Formula  Symmetry  Case  Theory  Remark  Result  lab value
rhombohedral ordered GaP₀.₂₅As₀.₂₅Sb₀.₅  R3m  at 4.5 GPa  PBEsol  -  theoretical energy band gap 0.0 eV  -
rhombohedral YRbS₂  R3m  -  OFR2  -  atomic volume 27 Å³ per atom  YRbS2 (R-3m): volume = 26.95 Å³/atom (302 K, diffraction)
trigonal RhNa₂O₂F  P3̄m1  -  PBEsol  -  lowest q = 0 optical phonon frequency ν_opt (minus sign if imaginary) 115.2 cm^-1; relative permittivity ε_r (electronic contribution, averaged over directions) 4.932; polarization-averaged long-wavelength refractive index 2.221; double refraction (n_e − n_o) -0.816  -
InFeB2O6  R-3  +2% uniaxial strain along [11-20]  PBEsol  not the ground state  net magnetization 0.5 Bohr magnetons per atom  -
rhombohedral TlLuSe₂  R3̄m  -  PBEsol  -  shear modulus (VRH average) 27.66 GPa; VRH Young's modulus 69.32 GPa; elastic modulus C11 82.59 GPa; elastic modulus C12 22.64 GPa; elastic modulus C13 31.67 GPa  -
trigonal GaPSiTe  P3m1  -  PBEsol+D3(BJ)  doubtful: it relaxed to a cell whose proportions differ from the given one's by over 8%  lowest q = 0 optical phonon frequency ν_opt (minus sign if imaginary) 69.67 cm^-1  -
monoclinic SnAg₃F₇  Cm  -  PBEsol  -  atomic volume 14 Å³ per atom  -
K2NaH2F  Cm  -  HSE06  doubtful: it includes the strain energy of another functional's geometry  ΔH_mix relative to K₃H₂F (P3̄m1) and Na₃H₂F (P3̄m1) 37.08 meV/atom  -
La4InAgS8  F-43m  -  LDA  -  theoretical energy band gap 0.6 eV  -
hexagonal AlIrTi  P6̄2m  -  MACE-MPA-0 (machine-learned potential)  -  atomic volume 15 Å³ per atom  -
hexagonal Cu₆AuSi  P6̄m2  -  TM  doubtful  density of states N(E) averaged over approximately E_F ± 0.2 eV 0.332 states/eV per atom  -
rhombohedral RhLa₂Se  R3̄m  -  PBEsol  -  elastic modulus C13 56.18 GPa; elastic modulus C33 117.5 GPa; elastic modulus C44 34.11 GPa; polarization-averaged intraband plasma energy 3.729 eV; ħω_p,ab 3.582 eV; c-axis unscreened plasma energy 4.005 eV  -
orthorhombic CoFeB  Ima2  -  HSE06  doubtful  atomic volume 9 Å³ per atom  -
rhombohedral ordered RhBiSe₀.₇₅S₀.₂₅  R3  -  PET-OMat-S+D3(BJ) (machine-learned potential)  -  heat of formation -0.4 eV atom⁻¹  -
rhombohedral Mg₃Rb₂CsH₉  R3m  -  PET-OMAD-S+D3(BJ) (machine-learned potential)  -  heat of formation -0.3 eV atom⁻¹  -
monoclinic Ta₂Cr₂C₃  C2/m  (010) biaxial strain, ε = +2%  r2SCAN  -  lowest q = 0 optical phonon frequency ν_opt (minus sign if imaginary) 118.5 cm^-1  -